First-principles data

When MnScNa2O4 (space group P2/m) is calculated with MACE-MPA-0 (machine-learned potential), the volume is 11.6 Å³/atom.
We ran vdW-DF3-opt2 on TlHg2CuSe4 (space group Cm) (remark: doubtful: it includes the strain energy of another functional's geometry) and found that its formation energy is -0.13 eV/atom.
When Al2Pt2FeMnTi2 (space group P-4m2) is calculated with MACE-MPA-0 (machine-learned potential), the volume is 13.8 Å³/atom.
When SnGa2NiAg2La3 (space group Cm) is calculated with r2SCAN meta-GGA, the calculated band gap is 0.00 eV.
We ran HSE06 hybrid DFT on Au2KP (space group I-42d) (ε_biax = +1.5% in the (001) plane, all other strains zero) (remark: doubtful) and found that its calculated smallest direct gap is 1.643 eV, its hole mass (harmonic mean over directions) is 0.425 m_e, its energy relative to the unstrained cell is 2.274 meV/atom and its mean in-plane stress, positive in tension is 0.768 GPa.
When Co12Mo2WTa (space group P-6m2) (under biaxial strain of -1% in the (0001) plane) is calculated with r2SCAN meta-GGA, the volume is 11.3 Å³/atom.
We ran DFT (PBEsol) on Hf6Si2BC (space group C2/m) and found that its formation energy is -0.75 eV/atom.
We ran DFT (PBEsol) on MgB2GeO6 (space group R-3) and found that its calculated smallest direct gap is 4.556 eV.
When CoAg6 (space group R-3) is calculated with r2SCAN meta-GGA, the bulk modulus is 108 GPa.
We ran r2SCAN meta-GGA on Ni2La3O6 (space group I4/mmm) (P = 8 GPa) and found that its lattice constant a is 3.880 Å, its lattice constant c is 19.08 Å, its density is 7.285 g/cm³, its mean distance to the nearest neighbour is 2.132 Å, its shortest distance from Ni to its first shell of neighbours is 1.940 Å and its longest distance from Ni to its first shell of neighbours is 1.940 Å. Experimentally, Ni2La3O6 (I4/mmm) at ambient pressure has a = 3.969, c = 19.315 Å (298 K, diffraction).
We ran HSE06 hybrid DFT on PdMn5 (space group P-3m1) (remark: doubtful) and found that its calculated band gap is 0.00 eV.
We ran DFT (PBEsol) on PtCaS3 (space group P63/mmc) and found that its volume is 21.2 Å³/atom.
We ran CHGNet 0.3.0 (machine-learned potential) on B1 ZnS (initial structure: R-3m) and found that its volume is 16.7 Å³/atom. In the lab, ZnS (P63mc) shows a volume of 19.81 Å³/atom (diffraction).
We ran WC on Ni2AuAgPb4 (space group P2/m) (on the lattice of Ni2AuAgSn4) and found that its density of states within about 0.2 eV of the Fermi level is 0.479 states/eV per atom.
When SnInCa (space group P63/mmc) (P = 2 GPa) is calculated with r2SCAN+SOC, the volume is 25.8 Å³/atom.
We ran DFT (PBEsol) on Sr2GaSiP (space group P21/m) and found that its formation energy is -0.65 eV/atom.
When CdHg3Zn3Te7 (space group R3m) is calculated with SevenNet-l3i5 (machine-learned potential), the elastic constant C44 is 12.44 GPa, the Poisson's ratio (Hill average) is 0.326, the longitudinal speed of sound in a polycrystal is 2.959 km/s, the transverse speed of sound in a polycrystal is 1.502 km/s and the elastic Debye temperature is 155.4 K.
We ran r2SCAN+D3(BJ) on C10H10F4N2Zn (space group P21/c) and found that its volume is 9.4 Å³/atom.
We ran DFT-LDA on Cu3Ni2 (space group Immm) and found that its density of states within about 0.2 eV of the Fermi level is 1.044 states/eV per atom, its spin polarisation near the Fermi level is -18.14 % and its largest spin moment on one atom is 0.099 μB.
We ran DFT (PBEsol) on HgCd2S2Te (space group Cm) and found that its formation energy is -0.39 eV/atom.
We ran HSE06 hybrid DFT on Ag3AuSr4 (space group Pmm2) (with the lattice vectors of Sr4AuZn3) and found that its density of states within about 0.2 eV of the Fermi level is 0.459 states/eV per atom.
When FeBiO4 (space group I41/a) (at 3 GPa) is calculated with HSE06 hybrid DFT (remark: doubtful: the run may have ended in a false, metastable or unconverged electronic or spin state), the net magnetic moment is 0.51 μB/atom.
We ran HSE06 hybrid DFT on MoTi2Ge6 (space group C222) (with the lattice vectors of V2MoGe6) and found that its calculated band gap is 0.00 eV.
We ran r2SCAN+D3(BJ) on C6HF2N3O6 (space group C2) (P = 1.5 GPa) and found that its calculated band gap is 2.92 eV.